DFT results

compound & space group & system & theory & remark & result & measured \\
\hline
BiGaF8 & C2/m & - & HSE06+D3 & - & cell volume per atom 13.8 Å³ per atom & - \\
Zn8Al8BiAs7S8 & R3m & - & r2SCANh & - & calculated VBM–CBM gap 1.51 eV & - \\
Sr2BeAs2 & Ibam & - & r2SCAN+rVV10 & - & E$_f$ -1.12 eV/atom & - \\
Zn$_4$B$_6$O$_{12}$S & I-43m, No. 217 & - & DFT (r2SCAN) & - & elastic shear modulus 91 GPa; Young's modulus 235 GPa & - \\
Be8PbGe7P16 & P-4 & - & DFT (r2SCAN) & - & calculated E$_g$^SOC 0.81 eV & - \\
Zr$_6$IrTe$_2$ & P-62m, No. 189 & - & DFT (r2SCAN) & - & calculated density 8.42 g/cm3; E$_{compound}$ − E$_{competing}$ phases -33 meV atom⁻¹; cohesive energy 5.87 eV/atom; DOS at the Fermi level 0.56 per eV per atom & - \\
VO2(M1) & P21/c & - & DFT (r2SCAN) & - & E$_f$ -2.62 eV/atom & formation enthalpy = -341.1 kcal/mol for V2O4 (α, 298 K) \\
CuZn$_{10}$GaS$_{12}$ & P3, No. 143 & - & r2SCANh & - & calculated density 4.17 g/cm3 & - \\
Ca$_2$YTh$_3$Sb$_6$ & C2/m, No. 12 & - & r2SCAN, quasi-harmonic to first order & - & α$_c$ (300 K, r²SCAN) 11.6 ×10⁻⁶ K⁻¹ & - \\
dithallium oxide (Tl$_2$O) & P-3m1, No. 164 & - & optB86b-vdW & - & cell volume per atom 23.4 Å³ per atom & Tl2O (R-3m): volume = 22.51 Å³/atom (diffraction) \\
9R-elemental silicon & R-3m, No. 166 & - & hybrid DFT (HSE06) & - & calculated smallest direct gap 2.05 eV & Si (Fd-3m): smallest direct gap = 3.48 eV \\
Ag$_{15}$ZnSiP$_{15}$N$_{32}$ & P1, No. 1 & - & r2SCANh & - & total magnetic moment per atom 0.00 Bohr magnetons per atom & - \\
ZnInGa$_2$As$_3$Te & Pmn2$_1$, No. 31 & (010) surface plane & r2SCAN+rVV10 & - & electron affinity (semilocal DFT) 4.24 eV; semilocal ionisation potential IP = E$_{vac}$ − E$_V$ 4.92 eV & - \\
Ca4EuO(BO3)3 & Cm & (010) surface & DFT (r2SCAN) & - & E$_{surf}$ 2.10 J/m^2 & - \\
CaMgCl$_4$ & I4$_1$/a, No. 88 & - & r2SCAN+rVV10 & - & total magnetic moment per atom 0.00 Bohr magnetons per atom & - \\
Ga2O3 & R-3m & (0001) surface & r2SCAN+rVV10 & the crystal distorts in a learned potential & semilocal ionisation potential IP = E$_{vac}$ − E$_V$ 8.37 eV; electron affinity (semilocal DFT) 5.23 eV & Ga2O3 (β): electron affinity = 4 eV (bulk) \\
CuPt3O4 & Pmmm & - & DFT (r2SCAN) & - & incompressibility 191 GPa & - \\
Li$_2$NiAl & F-43m, No. 216 & - & DFT (r2SCAN) & - & incompressibility 70 GPa & - \\
MnFe$_3$N$_4$ & R3m, No. 160 & - & DFT (r2SCAN) & - & cell volume per atom 10.9 Å³ per atom & - \\
CoBi3 & P21/c & - & r2SCAN+rVV10 & - & E$_f$ 0.13 eV/atom & - \\
Cs$_4$Nb$_{20}$S$_{41}$ & R3m, No. 160 & - & r2SCAN+rVV10 & - & exfoliation energy normalised by in-plane area 23.5 meV/Å² & - \\
PtInSn & F-43m & (331) surface & r2SCAN+rVV10 & - & E$_{surf}$ 1.11 J/m^2 & - \\
Be$_2$GeSiBN$_5$ & C2, No. 5 & - & DFT (r2SCAN) & - & incompressibility 247 GPa & - \\
Bi$_{31}$CmO$_{16}$Se$_{32}$ & P4mm, No. 99 & - & r2SCAN+rVV10 & - & calculated density 8.27 g/cm3; E$_{compound}$ − E$_{competing}$ phases 52 meV atom⁻¹; cohesive energy 3.48 eV/atom & - \\